DFT results

Ba2InPbP, thin (010)-oriented layer, thickness ≈ 10 Å, indices referred to the ordered cell, Ga substituted for the outermost In | HSEsol | calculated band-gap energy: 0.20 eV
Mn4AlZn3 [I4/mmm] | SOGGA | calculated band-gap energy: 0.00 eV
Bi4O4TeS [Cmmm] | HSE06 | calculated band-gap energy: 0.86 eV
Sn4As3S [Cmmm, orthorhombic] | HSE06 | calculated band-gap energy: 0.00 eV
Zr3S [Cmcm] | PBEsol | calculated band-gap energy: 0.00 eV
Ti4CrAlN2 (11-20) [P-6m2, hexagonal], thickness t = 7.3 Å | r2SCAN (remark: doubtful) | calculated band-gap energy: 0.00 eV
In8AlGaP6Sb4 [C2, monoclinic] | M05-2X | calculated band-gap energy: 2.57 eV
ZrW2O8 [C2/c, monoclinic] | HSE06 | calculated band-gap energy: 4.50 eV; vs observed: ZrW2O8 (P213): band gap = 4.0 eV
RbNaHgF6 (11-20) [P312, trigonal], thickness t = 8.8 Å | HSEsol (remark: doubtful: the cells may differ in a second way, such as a distortion that only some of them made, so their differences needn't come from the stated change) | calculated band-gap energy: 0.26 eV
Ti3Ga (111) [Pm-3m, cubic], thickness t = 6.9 Å | HSE06 | calculated band-gap energy: 0.00 eV
V2Co2RhPt [Pm] | PBEsol (remark: doubtful: it relaxed to a cell whose proportions differ from the given one's by over 8%) | calculated band-gap energy: 0.00 eV
URhIn [P-62m, hexagonal] | HSE06 | calculated band-gap energy: 0.00 eV
Nb2CSb (11-20) [R-3m, rhombohedral], thickness t = 9.8 Å | HSE06 | calculated band-gap energy: 0.00 eV
KInGe2O6 [C2/c, monoclinic] | HISS | calculated band-gap energy: 5.42 eV
Sc2AlP3 [C222, orthorhombic] | PBEsol | calculated band-gap energy: 1.43 eV
Pd3TeS2 [R32, rhombohedral] | rSCAN | calculated band-gap energy: 0.00 eV